formula & symmetry & system & functional & remark & result & observed \\
\hline
AlGaN₂ & R3m & +1.6% (0001) biaxial strain & DFT-PBEsol & - & hole mass (harmonic mean over directions) 0.471 m_e; shear modulus (Hill average) 109.9 GPa; Young's modulus (Hill average) 272.8 GPa; elastic constant C11 351.2 GPa; elastic constant C12 96.25 GPa & - \\
fluorite-type Al₂Pt & - & +4.5% (110) biaxial strain & DFT-PBEsol & - & density of states within about 0.2 eV of the Fermi level 0.401 states/eV per atom; mean Fermi velocity 9.454 10⁵ m/s; Drude plasma energy (mean over directions) 7.690 eV; resistivity times mean free path, ρλ (mean over directions) 8.498 10⁻¹⁶ Ω m²; mean in-plane stress, positive in tension 4.985 GPa & - \\
cuprite Cu₂O & - & -1% (001) biaxial strain & rev-vdW-DF2 & - & volume 13.2 Å³ per atom & unstrained Cu2O (Pn-3m): volume = 12.97 Å³/atom (diffraction) \\
zincblende AsIn & F-43m & at a pressure of 4.5 GPa & DFT-PBE & doubtful: the gap is so narrow that the bands may be crossed or inverted & calculated smallest direct gap 0.047 eV & AsIn (F-43m) at ambient pressure: band gap = 0.36 eV (300 K) \\
RuIrCuAg & P4mm & - & PET-OMat-S (machine-learned potential) & - & lowest optical phonon at the zone centre (negative if imaginary) 85.74 cm⁻¹ & - \\
C15 Laves phase BaPd₂ & Fd-3m & - & rev-vdW-DF2 & - & volume 22.0 Å³ per atom & - \\
Cd₃HgTe₄ & P-43m & - & Stillinger-Weber (force field) & - & volume 33.9 Å³ per atom & - \\
CsO & Immm & +2.4% biaxial strain parallel to (001), zero out-of-plane strain & BLYP+D3 & - & energy relative to the unstrained cell 4.614 meV/atom; mean in-plane stress, positive in tension 1.031 GPa & - \\